First-principles data

formula & space group & case & theory & remark & result & observed \\
\hline
hafnium tin sulfide HfSnS2 & #166 & (11-20) surface, 13.9 Å film & r²SCAN & - & average nearest-neighbor distance 2.592 Å; film thickness (nucleus to nucleus) 12.76 Å; shortest nearest-neighbor distance 2.401 Å & - \\
MgLa2Co2 & P4/mbm & (101) surface, 8.7 Å film & rVV10 & - & DOS near E_F (about ±0.2 eV) 0.875 states/eV per atom & - \\
ferropseudobrookite (FeTi2O5) & - & neutral oxygen self-interstitial (O_i), 48-atom cell & r²SCAN & - & max. displacement of host atoms 0.919 Å & - \\
magnesium cadmium sulfide MgCdS2 & #115 & neutral sulfur vacancy (V_S), 32-atom cell, from the pure elements & r²SCAN+rVV10 & doubtful: it includes the strain energy of another functional's geometry & defect formation energy 3.65 eV & - \\
rhodium cobalt phosphide RhCoP & #129 & (100) surface, 19.2 Å film & r²SCAN+rVV10 & - & work function Φ 5.05 eV & - \\
silver gold sulfide AgAuS2 & #2 & copper-for-silver substitution (Cu_Ag), 1 in 9 & r²SCAN+rVV10 & - & calculated energy gap between occupied and unoccupied states 0.067 eV & - \\
BaBF5(100) slab & #31 & 5.0 Å film & PBEsol & - & electron affinity 1.74 eV & - \\
hexagonal LaBr3 & #176 & neutral lanthanum vacancy (V_La), 24-atom cell, Br-rich & r²SCAN & - & defect formation energy 2.01 eV & - \\
palladium silicide PdSi & #129 & - & r²SCAN & - & V/N 14.2 Å^3/atom & PdSi (Pnma): volume 14.65 Å³/atom (diffraction) \\
LiNbO3-type ZnTiO3 & R3c & Cd substituting for Ti, 1 in 8 & HSE06 & - & substitution energy E_sub 10.87 eV & - \\
Ba-Mg-Cu compound BaMgCu2 & #194 & manganese-for-copper substitution (Mn_Cu), 1 in 16 & optB86b-vdW & doubtful & net spin magnetic moment per cell 3.816 μB & - \\
cobalt iridium aluminum oxide CoIrAl2O8 & #71 & - & r²SCAN+rVV10 & - & V/N 9.2 Å^3/atom & - \\
NbWSi2C4 & #156 & - & optB88-vdW & - & DOS near E_F (about ±0.4 eV) 0.375 states/eV per atom & - \\
Ca-Sr-Ni-Pd compound Ca2Sr6NiPd & #38 & - & OFR2 & doubtful: it includes the strain energy of another functional's geometry & E_f -0.12 eV/atom & - \\
Pu-Bi compound PuBi & #225 & tungsten-for-plutonium substitution (W_Pu), 1 in 16 & PBEsol & - & substitution energy E_sub 4.19 eV & - \\
NaCP & #59 & - & r²SCAN & - & calculated band gap E_g 2.38 eV & - \\
Pb5Se2Te3 & Immm & (100) surface, 6.7 Å film & WC & doubtful: the cells may differ in a second way, such as a distortion that only some of them made, so their differences needn't come from the stated change & electron affinity 4.17 eV & - \\
Rh-Ag-Sn compound Rh2AgSn2 & #127 & - & HSE06 & - & calculated band gap E_g 0.00 eV & - \\
palladium niobium sulfide PdNb2S6 & #12 & - & r²SCAN+D3(BJ) & - & DOS near E_F (about ±0.4 eV) 0.130 states/eV per atom & - \\
BiSF & #186 & - & r²SCAN+rVV10 & - & V/N 21.3 Å^3/atom & - \\
Mg-Ag-Zn compound MgAg2Zn & #225 & gold-for-magnesium substitution (Au_Mg), 1 in 8 & PBEsol & doubtful & substitution energy E_sub 0.67 eV & - \\
NbSiSe & #129 & - & OFR2 & doubtful: it includes the strain energy of another functional's geometry & E_f -0.72 eV/atom & - \\
Al4PAsSb2(010) slab & #8 & 8.3 Å film & HSEsol & - & electron affinity 4.11 eV & - \\
GaAlNP & #115 & tin-for-aluminum substitution (Sn_Al), 1 in 8 & TM & doubtful: it includes the strain energy of another functional's geometry & substitution energy E_sub 1.82 eV & - \\